DFT results

Q: What does HSE06 give for H (hydrogen) (I4/mmm) (-1.2% axial strain in the [001] direction)?
A: The calculated smallest valence-to-conduction band gap at the same k-point is 11.22 eV.
In the lab, unstrained H2 (P63/mmc) shows a band gap of 14.5 eV (vacuum-ultraviolet absorption).

Q: What does HSE06@PBE give for β-HGaO₂?
A: The calculated smallest valence-to-conduction band gap at the same k-point is 5.088 eV.
In experiments on HGaO2 (Pnma), the band gap is 4.9 eV (nanostructure, UV-vis absorption).

Q: What does HSE06@PBE give for KYHf₂O₆ (P4/mmm)?
A: The calculated smallest valence-to-conduction band gap at the same k-point is 5.240 eV.

Task: estimate the MS2 result for GeSi₅C₅Sn (R3) (-2% (0001) biaxial strain).
Answer: calculated smallest valence-to-conduction band gap at the same k-point 2.258 eV